{"compound": "ZrMoWO8", "space_group": "P3m1, #156", "method": "MS-B86bl", "remark": "doubtful: it includes the strain energy of another functional's geometry", "energy of formation [eV per atom]": -2.3}
{"compound": "BaLiCu2", "space_group": "R3m, #160", "method": "PBEsol", "remark": "without LO-TO splitting", "top optical phonon [cm⁻¹]": 344}
{"compound": "TaZrMo2P4", "space_group": "Amm2, #38", "method": "PBEsol", "remark": "without LO-TO splitting", "top optical phonon [cm⁻¹]": 426}
{"compound": "lanthanum disulphide", "space_group": "C2/m, #12", "method": "r2SCAN", "volume [Å³ per atom]": 26, "measured": "LaS2 (Pnma): volume = 22.93 Å³/atom (diffraction)"}
{"compound": "Ir5Pt3", "space_group": "P4/mmm, #123", "method": "HSE06", "volume [Å³ per atom]": 14}
{"compound": "trigonal barium silicide", "method": "PET-OMAD-S (machine-learned potential)", "shear modulus (Hill average) [GPa]": 33.72, "Young's modulus (Hill average) [GPa]": 83.19, "elastic constant C11 [GPa]": 106.2, "elastic constant C12 [GPa]": 36.07, "elastic constant C13 [GPa]": 32.98, "elastic constant C33 [GPa]": 65.39}
{"compound": "SrPtAl2", "space_group": "R3m", "method": "PET-OMat-S (machine-learned potential)", "elastic constant C44 [GPa]": 17.71, "Poisson's ratio (Hill average)": 0.283, "longitudinal speed of sound in a polycrystal [km/s]": 4.178, "transverse speed of sound in a polycrystal [km/s]": 2.298, "elastic Debye temperature [K]": 265.0}
{"compound": "AsPTe3", "space_group": "P2/m, #10", "method": "rVV10", "bulk modulus [GPa]": 38}